Computed values

PBE predicts that Pb2Cd2Se2TeS in P4/mmm has an E_f of -0.40 eV per atom.
PBE gives HgIn in R-3m (biaxially strained by -1.5% in the (0001) plane) a lattice constant a of 3.627 Å, a c-axis lattice parameter of 14.21 Å, a ρ of 9.707 g/cm3, a mean nearest-neighbor separation of 3.161 Å, a shortest In nearest-neighbour distance of 3.161 Å and a longest In bond length in the first coordination shell of 3.161 Å. Experiment gives unstrained HgIn (R-3m) a = 3.576, c = 13.068 Å (diffraction).
RPBE gives Sc2PBr in P4/mmm (external pressure of 12 GPa) a density of states N(E) averaged over approximately E_F ± 0.2 eV of 1.123 states/eV per atom and a mean Fermi velocity ⟨v_F⟩ of 2.788 10⁵ m/s.
LDA gives VPt2Se6 in P-3m1 a mean atomic volume of 19.7 Å^3/atom.
PET-OMAD-S (machine-learned potential) gives tetragonal GeS2 in I-42d (-1.5% biaxial strain in the (110) plane, other dimensions held) a strain-induced change in total energy of 1.918 meV/atom and an average in-plane stress (tensile positive) of -0.909 GPa.
PBE predicts that InGaZnO4 in R3m (+1.5% uniaxial strain along [1-100]) has a lattice constant a of 3.394 Å, a c-axis lattice parameter of 26.04 Å, a ρ of 6.085 g/cm3, a mean nearest-neighbor separation of 2.012 Å, a shortest Zn nearest-neighbour distance of 2.002 Å and a longest Zn bond length in the first coordination shell of 2.030 Å. When InGaZnO4 (R-3m) is measured, the density is 6.1 g/cm³ (single crystal, epitaxial film, X-ray reflectivity).
PBE gives ordered Hf0.5Zr0.5SiS4 in P422 (remark: doubtful: the gap is so narrow that the bands may be crossed or inverted) a calculated band gap of 0.12 eV.
r2SCAN gives KTlCl2 in P-3m1 (on the lattice of KTlBr2) a calculated lowest direct band-gap energy E_dir of 4.163 eV.